DFT results

With DFT-HSE06, we obtain for B2 MnPd in Pm-3m (shear strain of +5.4% between the [110] and [001] directions) (remark: not the ground state; without LO-TO splitting) a maximum zone-center phonon frequency (no LO-TO splitting) of 219 cm^-1.
Calculations on Ca2PdH4 in I4/mmm with DFT-HSE06 yield a compression modulus of 48 GPa.
With GAM, we obtain for orthorhombic ordered RbBr0.75I0.25 in Cmmm a relative permittivity ε_r (electronic contribution, averaged over directions) of 2.588 and an isotropically averaged refractive index n(λ → ∞) of 1.609.
Calculations on tetragonal Cd2CuMgSe4 in I-42m with BEEF-vdW yield a heat of formation of -0.59 eV per atom.
With DFT-PBEsol, we obtain for monoclinic O2Si in Cc an average volume per atom of 15.4 Å3/atom. In experiments on it, the volume is 14.74 Å³/atom (diffraction).
Calculations on Mg3Cd2Se5 in I-4m2 with vdW-DF-cx yield an average volume per atom of 27.3 Å3/atom.
Calculations on trigonal Al4AsB2P5 in P3m1 with DFT-PBEsol yield a compression modulus of 95 GPa.
Calculations on orthorhombic Pb3Sn2Te6Zn in Amm2 with HISS yield a computed band gap of 0.20 eV.
Calculations on orthorhombic BiIrS in Pca2_1 with DD-r2SCANH yield a computed direct gap E_g,dir of 1.466 eV.
With DFT-PBEsol, we obtain for trigonal BaBiO6Pd in P312 a lowest zone-centre optic mode frequency (negative when imaginary) of 89.38 cm^-1.
With r2SCAN+SOC, we obtain for tetragonal LaNRh2Si2 in I4/mmm a DOS near E_F (about ±0.2 eV) of 0.335 states/eV per atom.
Calculations on orthorhombic Cd4MgSeTe4 in Imm2 with PET-OMat-S (machine-learned potential) yield a lowest zone-centre optic mode frequency (negative when imaginary) of 28.85 cm^-1, an isotropic average of the lattice thermal conductivity tensor at 300 K of 3.690 W m-1 K-1 and an average κ_L at 300 K (isotopically pure) of 3.735 W m-1 K-1.
With DFT-r2SCAN, we obtain for Mg4ZnO5 in I4/mmm (+1.2% biaxial strain in the (001) plane) a lattice parameter a of 3.016 Å, a lattice constant c of 20.89 Å, a calculated density of 4.242 g/cm³, an average nearest-neighbor distance of 2.082 Å, a minimum distance from O to its nearest neighbors of 2.072 Å and a longest O bond length in the first coordination shell of 2.133 Å.
With HISS, we obtain for cubic Br3PSr3 in Pm-3m an effective mass of electrons of 0.41 m0.
Calculations on orthorhombic ordered Zr0.5Ti1.5N in Amm2 with DFT-HSE06 yield an average volume per atom of 13.0 Å3/atom.
Calculations on tetragonal InTl2 in I4/mmm with DFT-r2SCAN yield a computed band gap of 0.00 eV.